DFT results

[SevenNet-0 (machine-learned potential)] rhombohedral Ba₃Cd₃SiGe₂ (R32, No. 155): C44 = 11.61 GPa, Poisson's ratio (Hill) = 0.339, v_L (polycrystal) = 3.363 km/s, aggregate shear-wave velocity V_S = 1.658 km/s, Debye temperature from elastic constants = 175.6 K
[Stillinger-Weber (force field)] HgZn3Se4 (P3m1): C44 = 20.71 GPa, Poisson's ratio (Hill) = 0.320, v_L (polycrystal) = 3.932 km/s, aggregate shear-wave velocity V_S = 2.023 km/s, Debye temperature from elastic constants = 233.8 K
[MACE-MPA-0 (machine-learned potential)] trigonal LaBiSc₂O₆ (P-3m1, No. 164): C44 = 68.39 GPa, Poisson's ratio (Hill) = 0.321, v_L (polycrystal) = 5.871 km/s, aggregate shear-wave velocity V_S = 3.014 km/s, Debye temperature from elastic constants = 406.9 K
[PBE] cubic Ru (Fm-3m, No. 225): C44 = 248.1 GPa, Poisson's ratio (Hill) = 0.248, v_L (polycrystal) = 6.783 km/s, aggregate shear-wave velocity V_S = 3.927 km/s, Debye temperature from elastic constants = 542.0 K; vs experiment: Ru (P63/mmc): longitudinal speed of sound 6530 m/s; Ru (hcp, P63/mmc): Poisson's ratio 0.25 (298 K, annealed), transverse speed of sound 3740 m/s, or 3.74 km/s; Ru (hexagonal, P63/mmc): Debye temperature 600 K (approximate)
[LDA] tetragonal Ba₂GaSbO₆ (P4/mmm, No. 123): C44 = 113.8 GPa, Poisson's ratio (Hill) = 0.219, v_L (polycrystal) = 6.490 km/s, aggregate shear-wave velocity V_S = 3.893 km/s, Debye temperature from elastic constants = 545.4 K
[PET-OMAD-S+D3(BJ) (machine-learned potential)] rhombohedral CdSnS₂ (R3m, No. 160): C44 = 12.97 GPa, Poisson's ratio (Hill) = 0.344
[PET-OMat-S (machine-learned potential)] ω-Zr (P6/mmm): C44 = 33.86 GPa, Poisson's ratio (Hill) = 0.304, v_L (polycrystal) = 4.838 km/s, aggregate shear-wave velocity V_S = 2.565 km/s, Debye temperature from elastic constants = 299.4 K; vs experiment: Poisson's ratio 0.311 (ultrasonic velocities), longitudinal speed of sound 4.996 km/s (polycrystal, ultrasonic interferometry at about 7-11 GPa), transverse speed of sound 2.616 km/s (polycrystal, ultrasonic interferometry at about 7-11 GPa), Debye temperature 306.1 K (polycrystal, from elastic constants, from ultrasonic speeds at about 7-11 GPa)
[MACE-MPA-0 (machine-learned potential)] rhombohedral MnFe₂Co (R-3m, No. 166): C44 = 48.73 GPa, Poisson's ratio (Hill) = 0.343, v_L (polycrystal) = 4.870 km/s, aggregate shear-wave velocity V_S = 2.380 km/s, Debye temperature from elastic constants = 356.2 K
[MACE-MPA-0 (machine-learned potential)] In2AlP2As (P3m1): C44 = 23.82 GPa, Poisson's ratio (Hill) = 0.322, Vickers hardness predicted by an empirical model = 4.400 GPa, v_L (polycrystal) = 5.085 km/s, aggregate shear-wave velocity V_S = 2.605 km/s, Debye temperature from elastic constants = 295.7 K
[PBEsol] tetragonal HfSiC₂ (P-4m2, No. 115): C44 = 18.14 GPa, Poisson's ratio (Hill) = 0.400, v_L (polycrystal) = 5.535 km/s, aggregate shear-wave velocity V_S = 2.262 km/s, Debye temperature from elastic constants = 324.7 K
[SevenNet-l3i5 (machine-learned potential)] SrMg4Ti (P-6m2): C44 = 8.01 GPa
[PET-OMAD-S (machine-learned potential)] trigonal Cs₃BiSbBr₉ (P3m1, No. 156): C44 = 6.28 GPa, Poisson's ratio (Hill) = 0.281, v_L (polycrystal) = 2.021 km/s, aggregate shear-wave velocity V_S = 1.116 km/s, Debye temperature from elastic constants = 110.7 K
[SevenNet-l3i5 (machine-learned potential)] Hf3Zr2B4N (R3m): C44 = 139.4 GPa, Poisson's ratio (Hill) = 0.294, v_L (polycrystal) = 5.849 km/s, aggregate shear-wave velocity V_S = 3.160 km/s, Debye temperature from elastic constants = 437.3 K
[r²SCAN] trigonal MgHgZnO₃ (P3m1, No. 156): C44 = 14.27 GPa
[PBE] damiaoite (PtIn₂): C44 = 29.42 GPa, Poisson's ratio (Hill) = 0.363, v_L (polycrystal) = 3.518 km/s, aggregate shear-wave velocity V_S = 1.631 km/s, Debye temperature from elastic constants = 193.8 K
[rigid-ion Morse (force field)] Sr3TiO5 (I4/mcm): C44 = 43.75 GPa, Poisson's ratio (Hill) = 0.258, v_L (polycrystal) = 4.875 km/s, aggregate shear-wave velocity V_S = 2.784 km/s, Debye temperature from elastic constants = 367.8 K